First-principles data

At the RPBE level, SnSiO4 (Cmmm) shows a lowest q = 0 optical phonon frequency ν$_{opt}$ (minus sign if imaginary) of 116.8 cm^-1.
According to DFT-PBEsol, Al$_3$P$_2$As (P3m1) (remark: without LO-TO splitting) has a highest phonon wavenumber at q = 0 (without LO–TO splitting) of 434 cm^-1.
According to DFT-r2SCAN, Zn3SeTe2 (I-4m2) has a lowest q = 0 optical phonon frequency ν$_{opt}$ (minus sign if imaginary) of 55.33 cm^-1.
According to DFT-PBEsol, 2H-Si (+2.4% biaxial strain parallel to (0001)) has a lattice parameter a of 3.918 Å, a c-axis lattice parameter of 6.276 Å, a density ρ of 2.236 g/cm³, an avg. NN distance r$_{NN}$ of 2.373 Å, a minimum distance from Si to its nearest neighbors of 2.373 Å and a distance from Si to its farthest first-shell neighbor of 2.388 Å. When unstrained Si (cubic, Fd-3m) is measured, the density is 2.33 g/cm³ (298 K). When unstrained Si (δ, hP4, P63/mmc) is measured, a = 3.8, c = 6.28 Å (metastable, decompressed from β-Si).
At the DFT-PBEsol level, InSbAlAs$_3$ (Imm2) shows a density ρ of 4.825 g/cm³, an avg. NN distance r$_{NN}$ of 2.581 Å, a lattice parameter a of 4.191 Å, a b lattice parameter of 4.267 Å, a c-axis lattice parameter of 18.79 Å and an average distance from the Sb site to its 4 nearest neighbors of 2.788 Å.
At the DFT-PBE level, ZrSnSe$_2$Te$_2$ (P-6m2) (pressurized to 3 GPa) shows a DOS within ~0.2 eV of E$_F$ of 0.429 states/eV per atom.
At the PBE+D3(BJ) level, 1T-SnSSe (+0.75% biaxial strain parallel to (0001)) shows a perpendicular strain ε$_⊥$ along the (0001) normal of -0.788 %.
At the DFT (LDA) level, SiC (P3m1) shows a volume per atom of 10.3 Å³ per atom. As measured, SiC (R3m) has a volume of 10.34 Å³/atom (diffraction).
According to DFT-PBEsol, Sr4IBr7 (Cm) has a ΔE$_f$ of -2.21 eV/atom.
According to PET-MAD-S 1.6 (machine-learned potential), laffittite (AgHgAsS$_3$) (-3% biaxial strain parallel to (001)) has a volume per atom of 22.2 Å³ per atom. Experimentally, unstrained AgHgAsS3 (Cc) has a volume of 21.86 Å³/atom (diffraction).
According to DFT-PBE, LaPd$_2$Ge$_2$ (I4/mmm) (+3% [100] uniaxial strain, lateral dimensions fixed) has a DOS within ~0.2 eV of E$_F$ of 0.557 states/eV per atom, a total energy per atom referenced to zero strain of 8.004 meV/atom and a uniaxial stress σ (positive in tension) of 4.239 GPa.
According to DFT (LDA), H2TaNbS6 (R3) has a ΔE$_f$ of -0.74 eV/atom.
According to vdW-DF-cx, Sr2HfRuO6 (strontium hafnium ruthenium oxide) (C2/m, #12) (under biaxial strain of +3% in the (001) plane) has a DOS within ~0.2 eV of E$_F$ of 0.293 states/eV per atom, a spin polarization near E$_F$ of -94.14 % and a maximum atom-resolved spin moment of 1.380 μB.
At the DFT-PBEsol level, Ba3ZrTi2O9 (P4mm) (-2% biaxial strain in the (001) plane) shows a total energy per atom referenced to zero strain of 8.958 meV/atom and a mean in-plane stress σ$_∥$ (positive = tensile) of -5.180 GPa.
At the GLLB-SC level, MgZnO$_2$ (P4/mmm) shows a theoretical minimum direct band gap of 4.077 eV. When MgZnO2 (alloy, P63mc) is measured, the band gap is 4.5 eV (film).
At the DFT-PBEsol level, Pt$_5$CoSi$_2$Ge (Pm) shows a net spin moment of 0.05 Bohr magnetons per atom.
At the HSE06@PBE level, PbNb$_2$O$_6$ (R3) shows a theoretical minimum direct band gap of 4.603 eV.
According to PBE+D3(BJ), Al$_2$SeS (R3m) has a bulk elastic modulus of 32 GPa.
According to DFT-PBEsol, 2H-CuAlO2 (P63/mmc) has a lattice parameter a of 2.851 Å, a c-axis lattice parameter of 11.29 Å, a density ρ of 5.124 g/cm³, an avg. NN distance r$_{NN}$ of 1.869 Å, a minimum distance from Cu to its nearest neighbors of 1.856 Å and a distance from Cu to its farthest first-shell neighbor of 1.856 Å. As measured, CuAlO2 (P63/mmc) has a = 2.863, c = 11.314 Å. As measured, CuAlO2 (rhombohedral, R-3m) has a density of 5.104 g/cm³ (X-ray).
At the MACE-MPA-0 (machine-learned potential) level, Hf3Co3Ge2Si (P-6) shows a ΔE$_f$ of -0.70 eV/atom.
At the HSE06+D3(BJ)-ATM level, MgZn$_2$Te$_3$ (Imm2) (+3% biaxial strain parallel to (001)) shows a theoretical energy gap of 2.24 eV.
According to DFT-r2SCAN, YGa$_3$Al$_4$N$_8$ (Cm) has a density ρ of 4.612 g/cm³, an avg. NN distance r$_{NN}$ of 1.918 Å, a lattice parameter a of 21.45 Å, a b lattice parameter of 3.212 Å, a c-axis lattice parameter of 5.609 Å and a conventional unit cell angle β of 105.1 °.
At the EAM (force field) level, ZrAg$_5$ (F-43m) shows a lowest q = 0 optical phonon frequency ν$_{opt}$ (minus sign if imaginary) of -31.82 cm^-1.
At the DFT-PBEsol level, DyZnPO (R-3m) shows a density ρ of 7.098 g/cm³, an avg. NN distance r$_{NN}$ of 2.303 Å, a lattice parameter a of 3.840 Å, a c-axis lattice parameter of 30.20 Å and an average distance from the Dy site to its 4 nearest neighbors of 2.275 Å. When DyZnPO (R-3m) is measured, a = 3.891 Å.
According to DFT-r2SCAN, InNO4 (P3121) has a CBM effective mass of 0.33 m_0.
According to DFT-PBEsol, simple cubic Sb has a lattice parameter a of 3.063 Å. Measurements on Sb (Pm-3m) find a = 3.16 Å (diffraction).
According to DFT-PBEsol, CuHg$_3$S$_4$ (Pmm2) (+1% biaxial strain parallel to (010)) has a volume per atom of 23.1 Å³ per atom.
According to DFT (LDA), CuAu-ordered GaAlAs$_2$ (-1% uniaxial strain parallel to [001]) has a lowest q = 0 optical phonon frequency ν$_{opt}$ (minus sign if imaginary) of 84.09 cm^-1.
According to DFT-r2SCAN, MnGaSe$_2$I (P2/m) has a ΔE$_f$ of -0.52 eV/atom.
According to GFN1-xTB (tight binding), ZrMo$_3$S$_8$ (Pmm2) ((010) biaxial strain, ε$_∥$ = +2.4%, ε$_⊥$ = 0) (remark: doubtful: it relaxed to a cell whose proportions differ from the given one's by over 8%) has a total energy per atom referenced to zero strain of 11.61 meV/atom and a mean in-plane stress σ$_∥$ (positive = tensile) of 3.962 GPa.
According to SevenNet-l3i5 (machine-learned potential), PtNiGe (I-4m2) has a lowest q = 0 optical phonon frequency ν$_{opt}$ (minus sign if imaginary) of 92.59 cm^-1.
According to DFT-PBE, GePbCSn (R3m) has a ΔE$_f$ of 0.76 eV/atom.